{"formula": "Ca3SiO", "sg": "Imma", "case": "O-site S, dopant: S, 12.5%", "xc": "HSE", "lattice constant a [Å]": 6.726, "b-axis length [Å]": 9.531, "c [Å]": 6.783, "average of the 6 shortest interatomic distances from the doping site [Å]": 2.590, "change in average atomic volume [%]": 4.408}
{"formula": "chalcopyrite magnesium silicon diphosphide", "sg": "I-42d", "case": "Mg-site Mo, 1 of 16 replaced", "xc": "HSE", "lattice constant a [Å]": 5.675, "c [Å]": 10.30, "average of the 4 shortest interatomic distances from the doping site [Å]": 2.382, "change in average atomic volume [%]": -0.338}
{"formula": "PtPb2", "sg": "I4/mcm", "xc": "r²SCAN", "lattice constant a [Å]": 6.998, "c [Å]": 5.836, "volumetric mass density [g cm⁻³]": 14.16, "mean nearest-neighbour distance [Å]": 2.975, "shortest interatomic distance d_min [Å]": 2.918}
{"formula": "AlB2-type chromium diboride", "xc": "r²SCAN", "lattice constant a [Å]": 2.981, "c [Å]": 3.055, "measured": "a = 2.969 Å (hexagonal)"}
{"formula": "LaFeAl11", "sg": "P-1", "xc": "r²SCAN", "lattice constant a [Å]": 5.157, "b-axis length [Å]": 6.797, "c [Å]": 7.162}
{"formula": "Y2CuS", "sg": "P21/m", "xc": "r²SCAN", "lattice constant a [Å]": 3.894, "b-axis length [Å]": 3.932, "c [Å]": 11.43, "volumetric mass density [g cm⁻³]": 5.263, "mean nearest-neighbour distance [Å]": 2.707, "mean interatomic distance between copper and its 2 nearest neighbouring atoms [Å]": 2.569}
{"formula": "RuO2", "sg": "Pa-3", "case": "Bi substituting for Ru, 12.5% Bi", "xc": "r²SCAN", "lattice constant a [Å]": 4.934, "average of the 6 shortest interatomic distances from the doping site [Å]": 2.238, "change in average atomic volume [%]": 5.994}
{"formula": "CeCoSi2", "sg": "Cmcm", "case": "Si-site Al (3-fold site), 1 of 16 replaced", "xc": "r²SCAN", "lattice constant a [Å]": 4.057, "b-axis length [Å]": 16.42, "c [Å]": 4.023, "average of the 3 shortest interatomic distances from the doping site [Å]": 2.428, "change in average atomic volume [%]": 0.884}
{"formula": "Sr3InAlSi2", "sg": "Imm2", "xc": "r²SCAN", "lattice constant a [Å]": 4.270, "b-axis length [Å]": 4.871, "c [Å]": 19.53, "volumetric mass density [g cm⁻³]": 3.767, "mean nearest-neighbour distance [Å]": 2.925, "shortest interatomic distance d_min [Å]": 2.525}
{"formula": "pyrochlore Sc2Mn2O7", "xc": "r²SCAN", "lattice constant a [Å]": 9.576, "measured": "a = 9.597 Å (powder X-ray diffraction)"}
{"formula": "pyrite-type GeN2", "case": "N-site C, 1 of 16 replaced", "xc": "r²SCAN", "lattice constant a [Å]": 4.703, "average distance from the impurity site to its closest neighbour [Å]": 1.423, "change in average atomic volume [%]": 1.286}
{"formula": "Ga3Al4N7", "sg": "Cm", "xc": "r²SCAN", "lattice constant a [Å]": 13.62, "b-axis length [Å]": 3.130, "c [Å]": 7.663}
{"formula": "LiAg3Ru2O6", "sg": "C2/m", "xc": "r²SCAN", "lattice constant a [Å]": 5.172, "b-axis length [Å]": 8.960, "c [Å]": 6.569, "volumetric mass density [g cm⁻³]": 7.104, "mean nearest-neighbour distance [Å]": 2.030, "lattice parameter β (conventional cell) [°]": 105.1, "measured": "a = 5.226, b = 9.036, c = 6.527 Å (295 K, powder XRD, on the paper's own axes)"}
{"formula": "Sc2Zn3O6", "sg": "R3m", "xc": "r²SCAN", "lattice constant a [Å]": 3.328, "c [Å]": 41.72}
{"formula": "Cs2ZrI3Cl3", "sg": "Fmm2", "xc": "HSE", "lattice constant a [Å]": 11.21, "b-axis length [Å]": 11.52, "c [Å]": 11.67}
{"formula": "tantalum disilicide", "sg": "P3212", "case": "Si-site Co, 1 of 18 replaced", "xc": "r²SCAN", "lattice constant a [Å]": 4.771, "c [Å]": 6.587, "average of the 14 shortest interatomic distances from the doping site [Å]": 2.817, "change in average atomic volume [%]": 0.073}